Q: What does DFT (LDA) give for the (001) surface of PdAu2 [Cmcm] (4.1 Å film) (remark: doubtful: it includes the strain energy of another functional's geometry)?
A: The surface energy is 1.92 J/m².

Q: What does DFT-PBE give for a (001) film of Mo₅W₂ (approximately 10 Å thick, {411} in cubic notation, with niobium replacing the outermost molybdenum)?
A: The DOS within ~0.2 eV of EF is 0.856 states/eV per atom.

Q: What does DFT-PBE give for a neutral Ni antisite on the Li site (next to 4 In and 4 Li) in InNiLi₂ [F4̄3m] (32-atom cell, chemical potentials of the pure elements) (remark: doubtful: it includes the strain energy of another functional's geometry)?
A: The E_form is 0.27 eV.

Q: What does DFT (LDA) give for ordered BiSb₃Se₀.₅S₂.₅Te₃ [Pm]?
A: The E_f is -0.21 eV per atom.

Task: estimate the DFT-PBE result for the (010) surface of Ni2GeSi [P21/m] (3.4 Å film).
Answer: DOS within ~0.2 eV of EF 0.637 states/eV per atom

Q: What does DFT-PBE give for the Mo₂NbTi (010) surface [Imm2] (6.7-Å-thick slab)?
A: The average nearest-neighbour interatomic distance is 2.661 angstrom, the geometric slab thickness excluding atomic radii is 4.393 angstrom and the minimum nearest-neighbour distance is 2.596 angstrom.

Task: estimate the HSE06@PBE result for willemite-II Si₃N₄.
Answer: calculated largest gap near EF 5.585 eV and calculated E_LUMO − E_HOMO 5.585 eV
In the lab, Si3N4 (amorphous) shows a band gap of 5.0 eV (stoichiometric).

Q: What does DFT-PBEsol give for SnScGeSbSe₅ [P3m1]?
A: The effective mass of electrons is 0.53 m_0.

Q: What does SevenNet-l3i5 (machine-learned potential) give for Cl at the O position (next to 2 Ge and 1 Si) in ordered Ge₀.₅Si₀.₅O₂ [Cmmm] (1 of 16 replaced)?
A: The substitution energy E_sub is 5.11 eV.

Task: estimate the DFT (LDA) result for ZrTe [P6̄m2].
Answer: DOS within ~0.4 eV of EF 0.298 states/eV per atom, G_VRH 64.62 GPa, E_VRH 162.2 GPa, C11 150.3 GPa, C12 68.21 GPa and C13 92.24 GPa

Task: estimate the DFT (r2SCAN) result for Co at the Cd position in CdPd₅Se [P4/mmm] (1 of 4 replaced) (remark: doubtful: it includes the strain energy of another functional's geometry).
Answer: substitution energy E_sub 1.72 eV

Task: estimate the PET-OMAD-S (machine-learned potential) result for HfNb3Al2C2 [P3m1].
Answer: C44 118.7 GPa and Poisson's ratio from the Hill-averaged bulk and shear moduli 0.224

Q: What does rev-vdW-DF2 give for Br substituting for Te (next to 3 Mo) in ZrMoTe4 [P-6m2] (25% Br)?
A: The lattice parameter a is 3.705 angstrom, the unit-cell parameter c is 13.74 angstrom, the average nearest-neighbor distance at the 3-coordinate dopant site is 2.701 angstrom and the atomic volume change ΔΩ/Ω0 is -2.001 %.

Q: What does DFT-PBE give for Ni₂LuB₂C [I4/mmm] (remark: doubtful)?
A: The DOS within ~0.4 eV of EF is 0.406 states/eV per atom.

Task: estimate the DFT-PBE result for the ZrSi2-type HfSi₂ (001) surface (5.5-Å-thick slab).
Answer: DOS within ~0.2 eV of EF 0.428 states/eV per atom

Task: estimate the DFT (LDA) result for ordered Cd₀.₇₅Zn₀.₂₅Te [P4̄3m].
Answer: average volume per atom 31.1 Å^3/atom

Task: estimate the DFT-PBEsol result for a sheet of HfTe₂ [P3̄m1] (1L).
Answer: calculated band gap Eg 0.00 eV

Q: What does DFT (r2SCAN) give for the ordered Ta₀.₅Nb₀.₅P (010) surface [Pmm2] (8.3-Å-thick slab)?
A: The surface energy is 2.84 J/m².

Task: estimate the DFT-PBEsol result for IrWO₄ [P2₁/c].
Answer: average nearest-neighbor distance around W (CN = 6) 1.966 angstrom

Task: estimate the DFT (r2SCAN) result for CaF2-type NiSi₂.
Answer: average volume per atom 13.0 Å^3/atom
As measured, it has a volume of 13.17 Å³/atom (diffraction).

Task: estimate the DFT (r2SCAN) result for Zn at the Ni position in NiTiSi₂ [Pmmm] (1 of 8 replaced).
Answer: DOS within ~0.4 eV of EF 0.437 states/eV per atom

Task: estimate the PW91 result for N at the O position (site 3 of 4) in ordered Sn₀.₅Si₀.₅O₂ [Pc] (12.5% N substitution).
Answer: net spin magnetic moment per cell 1 μB and maximum spin magnetic moment on a single atom 0.311 μB

Q: What does DFT-PBE give for ZnK₄P₂ [R3̄m] (remark: doubtful)?
A: The average ε∞ is 4.682.

Q: What does DFT (r2SCAN) give for the (0001) surface of hcp Ru [P63/mmc] (8.6 Å film) (remark: doubtful: it includes the strain energy of another functional's geometry)?
A: The surface energy is 2.81 J/m².

Q: What does DFT-PBEsol give for SnHfSr₂O₆ [I4/m]?
A: The effective mass of electrons is 0.38 m_0.

Q: What does HSE06+D4 give for a neutral As antisite on the P site (site 2 of 2) in In₇P₂As₅ [R3m] (calculated in a cell of 42 atoms)?
A: The calculated largest gap near EF is 0.590 eV and the calculated E_LUMO − E_HOMO is 0.590 eV.

Task: estimate the DFT-PBEsol result for Cs₂TeSe₄ [C2/m].
Answer: calculated band gap Eg 0.83 eV

Task: estimate the PBE+D3(BJ) result for a neutral In interstitial in InGaS2 [P-3m1] (under +0.75% of biaxial strain in the (0001) plane, 32-atom cell).
Answer: largest displacement of a host atom 0.275 angstrom

Task: estimate the PET-OMAD-S (machine-learned potential) result for the ordered Ga₀.₇₅Al₀.₂₅As₀.₇₅Sb₀.₂₅ (112̄0) surface [P3m1] (6.2-Å-thick slab).
Answer: surface energy 0.57 J/m²

Q: What does MEAM (force field) give for the Ni₃Co (0001) surface [P6₃/mmc] (8.0-Å-thick slab)?
A: The surface energy is 1.61 J/m².

Task: estimate the DFT (r2SCAN) result for ordered Mg₀.₇₅Cd₀.₂₅Cu₂ [P4̄m2].
Answer: average volume per atom 14.1 Å^3/atom

Task: estimate the MACE-MPA-0 (machine-learned potential) result for C at the N position (next to 3 Al and 1 Ga) in ordered Ga₁.₅Al₀.₅NP [P3m1] (1 of 8 replaced).
Answer: substitution energy E_sub 2.20 eV